Simulation summary

HfK2TeO6 in Fm-3m by B3PW91 -> computed band gap 4.50 eV
Sn2MnCr3 in P4mm by r2SCAN+SOC -> computed band gap 0.00 eV
PdCsBr3 in C2/m, +3% biaxial strain in the (100) plane by M06-SX -> computed band gap 3.16 eV
Ni2Ge in P63/mmc, +1% biaxial strain in the (11-20) plane, other dimensions held by r2SCAN+rVV10 -> computed band gap 0.00 eV
VPt3 in Pm-3m, -1.5% uniaxial strain along [001] by GAM -> computed band gap 0.00 eV
TiO2-II in Pbcn, -1.2% uniaxial strain along [010] by HSE06 hybrid DFT -> computed band gap 4.21 eV; vs experiment: TiO2 (Pbcn): optical gap 3.18 eV (nanostructure, roughly, taken as an indirect gap, at an unstated temperature, by EELS and diffuse reflectance, on a nanocrystalline powder)
HgCN2 in R-3m by HSE06 hybrid DFT -> computed band gap 1.78 eV
AuRb2Br in R-3m, on the lattice of Rb2AuCl by HSE06 hybrid DFT -> computed band gap 3.33 eV
Mo2CrSi in Ama2 by HSE06 hybrid DFT -> computed band gap 0.00 eV
Ga3Ni2CoZr3 in P-62m by r2SCAN meta-GGA -> computed band gap 0.00 eV
SnAlNaO4 in I-4 by PBEsol+SOC -> computed band gap 2.87 eV
SrBaO4 in Cmmm by DFT (PBEsol) -> computed band gap 2.42 eV
Ta2O5 in C2/m by HISS+SOC -> computed band gap 4.38 eV; vs experiment: Ta2O5 (phase not stated): band gap 3.9 eV
BiSrNa2F in P4/mmm by r2SCANh -> computed band gap 1.27 eV
BeZnTe2 in R3m, +2.4% biaxial strain in the (0001) plane, other dimensions held by HSE06 hybrid DFT -> computed band gap 2.78 eV
Sn2Sr in P-3m1 by SG4 -> computed band gap 0.00 eV